Simulation summary

When orthorhombic cesium sodium manganese fluoride (CsNaMnF5) (Amm2, #38) is calculated with r²SCAN+U, the V/N is 18.6 A^3/atom. In experiments on Na3Sb (P63/mmc), the volume is 29.48 Å³/atom (diffraction). We ran r²SCAN+rVV10 on hexagonal Na3Sb (P6_3/mmc, #194) and found that its V/N is 28.8 A^3/atom. When orthorhombic sodium vanadium fluoride (Na2VF4) (Cmmm, #65) is calculated with r²SCAN+U, the V/N is 13.9 A^3/atom. In experiments on LaB2C2 (P4/mbm), the volume is 11.55 Å³/atom (diffraction). When tetragonal LaB2C2 (P4/mbm, #127) is calculated with r²SCAN+rVV10, the V/N is 11.6 A^3/atom. When Cs2ZrMo(CN)6 (Fm-3m) is calculated with DFT (r2SCAN), the V/N is 20.0 A^3/atom. We ran rev-vdW-DF2 on monoclinic C2H2Cl2 (P2_1/c, #14) and found that its V/N is 16.0 A^3/atom. When tetragonal potassium zinc manganese fluoride (K2ZnMnF6) (P4/mmm, #123) is calculated with r²SCAN+U, the V/N is 14.0 A^3/atom. When hexagonal LiCu2Ga intermetallic (P6_3/mmc, #194) is calculated with DFT (r2SCAN), the V/N is 13.1 A^3/atom. In experiments on LaOI (P4/nmm), the volume is 26.12 Å³/atom (diffraction). We ran vdW-DF3-opt2 on tetragonal LaOI (P4/nmm, #129) and found that its V/N is 25.9 A^3/atom. When tetragonal Li2Mn2OS2 (I4/mmm, #139) is calculated with r²SCAN+rVV10, the V/N is 14.8 A^3/atom. As measured, LiGaS2 (Pna21) has a volume of 20.01 Å³/atom (diffraction). We ran vdW-DF3-opt2 on tetragonal lithium gallium sulfide (LiGaS2) (P-4m2, #115) and found that its V/N is 19.7 A^3/atom. When orthorhombic molybdenum platinum boride (Mo2PtB2) (Immm, #71) is calculated with DFT-PBE, the V/N is 11.6 A^3/atom. When cubic LaPdBi intermetallic (F-43m, #216) is calculated with DFT (r2SCAN), the V/N is 27.7 A^3/atom. We ran hybrid DFT (HSE06) on orthorhombic Be4Si2O7Cl2 (Cmc2_1, #36) and found that its V/N is 11.5 A^3/atom. We ran r²SCAN+rVV10 on orthorhombic cesium potassium lithium bromide (Cs2KLiBr4) (P2_12_12, #18) and found that its V/N is 35.5 A^3/atom. When NiCoMnF6 (P-31c) is calculated with r²SCAN+U, the V/N is 11.6 A^3/atom. Experimentally, KBF4 (Pnma) has a volume of 13.90 Å³/atom (diffraction). We ran DFT (r2SCAN) on KBF4 (Pnma) and found that its V/N is 16.6 A^3/atom. In the lab, CsPbI3 (Pnma) shows a volume of 47.46 Å³/atom (295 K, diffraction). We ran r²SCAN+rVV10 on monoclinic cesium lead iodide (CsPbI3) (P2_1/m, #11) and found that its V/N is 47.5 A^3/atom. We ran DFT (r2SCAN) on Ni2BeAl (P4/mmm) and found that its V/N is 10.3 A^3/atom. When hexagonal gadolinium aluminum silicide (GdAlSi) (P-6m2, #187) is calculated with DFT (r2SCAN), the V/N is 20.4 A^3/atom. We ran DFT (r2SCAN) on tetragonal La2MgAg4In intermetallic (P4/mmm, #123) and found that its V/N is 23.5 A^3/atom. When trigonal copper nickel sulfide (Cu6NiS7) (P3m1, #156) is calculated with DFT (r2SCAN), the V/N is 16.9 A^3/atom. We ran DFT (r2SCAN) on orthorhombic La2YMn3P3O3 (Pmmn, #59) and found that its V/N is 17.6 A^3/atom. When hexagonal titanium technetium iridium boride (TiTc3Ir3B3) (P6_3mc, #186) is calculated with DFT (r2SCAN), the V/N is 11.9 A^3/atom.